Calculated properties

Within r²SCAN, AsFeNi2O6 in R3 is found to have a magnetic moment of 0.50 μB/atom.
In experiments on Al (Fm-3m), the bulk modulus is 75 GPa (adiabatic). Within MACE-MPA-0 (machine-learned potential), dhcp aluminium is found to have a bulk modulus of 80 GPa.
Experiment gives GaN (wurtzite, P63mc) a band gap of 3.4 eV (optical). Within HSEsol, gallium mononitride in #194 is found to have a calculated band gap of 2.29 eV.
Experiment gives unstrained WO2 (P21/c) a volume of 11.09 Å³/atom (diffraction). rutile-type tungsten(IV) oxide (-3% biaxial strain in the (001) plane) was studied in DFT-LDA, where its volume equals 10.5 Å³/atom.
CsCl-type LaHg in #221 was studied in DFT-LDA, where its density of states within about 0.2 eV of the Fermi level equals 1.332 states/eV per atom and its mean Fermi velocity equals 3.729 10⁵ m/s.
Within HSE06@PBE, SbSeBr in Pnma (on the lattice of SbSBr) is found to have a calculated smallest direct gap of 1.989 eV.
Zn6S5Se in #156 was studied in GGA-PBE, where its hole mass (harmonic mean over directions) equals 0.423 m_e.
Within GGA-PBEsol, CsFe2SiAs in #107 (no spin) is found to have a volume of 21.8 Å³/atom.
MnNiAs2 in P-3m1 (-3.6% biaxial strain in the (0001) plane, other dimensions held) was studied in GGA-PBE (remark: not the ground state), where its magnetic moment equals 0.49 μB/atom.
Within DFT-LDA, MoAl5 in #167 is found to have a density of states within about 0.4 eV of the Fermi level of 0.251 states/eV per atom.
TaAsI in #160 (at 1 GPa) was studied in r²SCAN+rVV10 (remark: doubtful: the average over energy may be far from the value at the Fermi level itself, and can even change the other way), where its density of states within about 0.2 eV of the Fermi level equals 0.439 states/eV per atom.
Nb2VN3 in #71 was studied in GGA-PBEsol, where its density of states within about 0.2 eV of the Fermi level equals 0.595 states/eV per atom, its spin polarisation near the Fermi level equals 18.30 % and its largest spin moment on one atom equals 0.898 μB.